Calculated properties

Ca2Ni (Cmcm), (001) surface, 9.9 Å film by DFT-PBEsol => work function 2.73 eV
Pt4VSSe9 (P3m1, #156), point defect Va_Pt× (site 3 of 4), supercell size: 45 atoms by r²SCAN+D3(BJ) => average outward relaxation of the first-neighbor shell around the defect 0.034 angstrom, maximum displacement of a host atom from its unrelaxed position 0.334 angstrom
HgLiCsF6 (P312, #149) by DFT-r2SCAN => lowest ω_opt(Γ) (< 0 if imaginary) -165.5 cm^-1
IrNb2Si2 (C2/m, #12), point defect Va_Ir×, supercell size: 30 atoms by DFT-r2SCAN => average outward relaxation of the first-neighbor shell around the defect -0.215 angstrom, maximum displacement of a host atom from its unrelaxed position 0.268 angstrom
AlCo2Ir (P4/mmm, #123) by MS-PBEl => mean density of states in a window of roughly ±0.2 eV centred on EF 1.019 states/eV per atom, average Fermi velocity 2.868 10⁵ m/s
Ni2CoMoSi5 (I-4m2, #119), (100) facet, 5.6 Å thick layer by DFT-PBEsol => surface energy γ 1.94 J m-2
BaCaIrZn6 (P3m1) by LDA+SOC (remark: doubtful: the cell and its end members may not have kept one structure) => mixing energy relative to Ca2IrZn6 and Ba2IrZn6 in the P-3m1 structure 37.02 meV per atom
Y8C3NS4 (R-3m, #166), point defect P_S (site 2 of 2), 1-in-8 replacement by DFT-r2SCAN => mean density of states in a window of roughly ±0.4 eV centred on EF 0.099 states/eV per atom
ZrS (P4/nmm, #129), point defect O_S, 1-in-16 replacement by DFT-PBEsol => mean density of states in a window of roughly ±0.4 eV centred on EF 0.581 states/eV per atom
Ga4As2PBi (P-42m, #111) by DFT-r2SCAN => volumetric mass density 5.750 g/cm3, average nearest-neighbor distance 2.462 angstrom, a 5.787 angstrom, lattice constant c 5.767 angstrom, average distance between As and its 4 nearest neighbours 2.485 angstrom, average distance between P and its 4 nearest neighbours 2.420 angstrom
Zn3AuSr2 (Fmmm, #69), point defect Va_Sr× (next to 4 Au and 8 Zn), supercell size: 36 atoms by DFT-HSE06 => mean density of states in a window of roughly ±0.4 eV centred on EF 0.534 states/eV per atom
MgLa2Al (Fm-3m), (110) surface, 13.5 Å film by DFT-r2SCAN => average nearest-neighbor distance 3.312 angstrom, film thickness (nucleus to nucleus) 11.16 angstrom, shortest interatomic distance 3.268 angstrom
ilmenite-type SnCaO3, point defect Lu_Ca, 1-in-8 replacement by DFT-PBEsol => theoretical largest energy gap near the Fermi level 2.828 eV, theoretical energy of the lowest unoccupied state relative to the highest occupied state 0.000 eV; vs experimental value: undoped SnCaO3 (R-3): band gap = 4.4 eV (powder, optical absorption)
Al5Ga3P2As6 (R3m, #160) by DFT-HSE06 => theoretical largest energy gap near the Fermi level 1.834 eV, theoretical energy of the lowest unoccupied state relative to the highest occupied state 1.834 eV
CsCl-type CaHg (Pm-3m), (110) surface, 7.9 Å film by DFT-PBEsol => mean density of states in a window of roughly ±0.2 eV centred on EF 0.728 states/eV per atom
Al3CuRu2 (Pmma, #51) by DFT-PBEsol => mean density of states in a window of roughly ±0.4 eV centred on EF 0.541 states/eV per atom
CoCrB (Fmmm, #69) by PBEsol+DMFT => highest long-lived on-site d-electron moment in the paramagnetic (PM) phase 0.350 μ_B, largest unscreened (instantaneous) d-shell local moment 1.913 μ_B, quasi-particle mass in units of the bare band mass 1.469
CuRuSr2O6 (I4/m, #87), (100) facet, 10.5 Å thick layer by DFT-PBEsol => average nearest-neighbor distance 1.982 angstrom, film thickness (nucleus to nucleus) 9.934 angstrom, shortest interatomic distance 1.763 angstrom
La2Pt3NiIn2 (P3m1), (11-20) surface, 11.4 Å film by DFT-PBEsol => theoretical VBM–CBM gap 0.00 eV
In2V3TiC2 (P3m1, #156), point defect Ta_Ti, 1-in-4 replacement by mBEEF (remark: doubtful: it includes the strain energy of another functional's geometry) => substitution energy E_sub 0.66 eV
SrCa3Si2 (Pmc21) by DFT-r2SCAN => ΔEf -0.54 eV per atom
TiZr2O6 (P42/mnm, #136), (101) facet, 8.5 Å thick layer by DFT-r2SCAN => ionisation energy 8.08 eV
GaHgTeI (P3m1, #156) by rVV10 => mean atomic volume 34.4 Å³ per atom
Ga3AlP3Sb (R3m), (11-20) surface, 6.0 Å film by sX-LDA => electron affinity (EA) 5.01 eV